First-principles data

| formula | symmetry | case | lab value | functional | remark | result |
|---|---|---|---|---|---|---|
| CsNbCl$_{3}$ | P6$_{3}$/mmc, hexagonal | - | - | r2SCAN+rVV10 | - | maximum local magnetic moment 1.51 Bohr magnetons; magnetization 0.00 T |
| Cs$_{12}$S$_{5}$F$_{2}$ | Cmmm, orthorhombic | - | - | PBE | - | magnetic moment per atom 0.00 μ_B/atom |
| Tl$_{2}$TiCl$_{6}$ | Fm$\bar{3}$m, cubic | - | - | HSE06 | - | calculated energy band gap 3.00 eV |
| Eu$_{2}$CrTaO$_{6}$ | Pn$\bar{3}$, cubic | - | - | r2SCAN+U | - | crystal density 8.59 g cm⁻³; decomposition energy ΔE$_{d}$ (compound minus competing phases) 11 meV per atom; density of states at the Fermi level 0.11 per eV per atom |
| BaH$_{2}$B$_{2}$O$_{3}$ | P31m, trigonal | - | - | PBE | - | magnetic moment per atom 0.00 μ_B/atom |
| MoO3 | P1 | no spin | MoO3 (Pnma): volume = 12.69 Å³/atom (diffraction) | r2SCAN+rVV10 | - | mean atomic volume 13.7 Å3/atom |
| Cs2CoAuF6 | I4/mmm | - | - | r2SCAN+U | the magnetic order is undecided | maximum local magnetic moment 2.51 Bohr magnetons; magnetization 0.00 T; energetic preference for ferromagnetism over the lowest-lying alternative ordering 0.0 meV per magnetic atom |
| MgCuAs | Pmmm, orthorhombic | - | MgCuAs (P4/nmm): volume = 16.31 Å³/atom (diffraction) | r2SCAN | - | mean atomic volume 17.5 Å3/atom |
| LaRu$_{2}$Al$_{2}$ | I4/mmm, tetragonal | - | - | r2SCAN | - | mean atomic volume 19.1 Å3/atom |
| ScMoF$_{6}$ | P$\bar{6}$, hexagonal | - | - | r2SCAN | - | mean atomic volume 14.8 Å3/atom |
| LaUO$_{4}$ | C2/c, monoclinic | - | - | PBE | - | crystal density 8.30 g cm⁻³; decomposition energy ΔE$_{d}$ (compound minus competing phases) 22 meV per atom; atomisation energy per atom 7.23 eV per atom |
| CaFe$_{2}$AsP | P4/mmm, tetragonal | - | - | r2SCAN | - | magnetic moment per atom 0.00 μ_B/atom |
| SbBr$_{5}$ | P6$_{3}$/mmc, hexagonal | - | - | optB86b-vdW | - | crystal density 3.98 g cm⁻³; decomposition energy ΔE$_{d}$ (compound minus competing phases) 99 meV per atom |
| CaAgN | P4/mmm, tetragonal | - | - | r2SCAN | - | magnetic moment per atom 0.00 μ_B/atom |
| CsHgI$_{3}$ | P4/mbm, tetragonal | - | - | r2SCAN+rVV10 | - | magnetic moment per atom 0.00 μ_B/atom |
| Pd2Ga | I4/mmm | compare: structure | - | PBEsol against the same structure | - | E − E$_{ref}$ (PBEsol, ref: lower-energy structure in the trial report) 73 meV per atom |
| BaSrSbO3N | Imm2 | - | - | r2SCAN | - | shear modulus of elasticity 66.1 GPa; Young's modulus E 166 GPa |
| VMoO$_{5}$F | Pm, monoclinic | - | - | r2SCAN+rVV10 | - | crystal density 4.27 g cm⁻³; decomposition energy ΔE$_{d}$ (compound minus competing phases) 35 meV per atom; atomisation energy per atom 5.61 eV per atom |
| Tl$_{2}$PdSnSe$_{4}$ | I4/mcm, tetragonal | - | - | r2SCAN+rVV10 | - | crystal density 7.31 g cm⁻³; decomposition energy ΔE$_{d}$ (compound minus competing phases) 16 meV per atom; atomisation energy per atom 3.38 eV per atom |
| RbZnAs | P6$_{3}$/mmc, hexagonal | - | - | r2SCAN+rVV10 | - | magnetic moment per atom 0.00 μ_B/atom |
| Rb$_{2}$SnO$_{3}$ | Cmc2$_{1}$, orthorhombic | - | - | PBE | - | mean atomic volume 20.1 Å3/atom |
| LiSiN | Cmcm, orthorhombic | - | - | r2SCAN+rVV10 | - | mean atomic volume 10.7 Å3/atom |
| PbTh2O4F2 | P-3m1 | - | - | r2SCAN | - | magnetic moment per atom 0.00 μ_B/atom |
| P$_{4}$O$_{8}$ | C2/c, monoclinic | - | - | HSE06+D3 | - | calculated energy band gap 5.71 eV |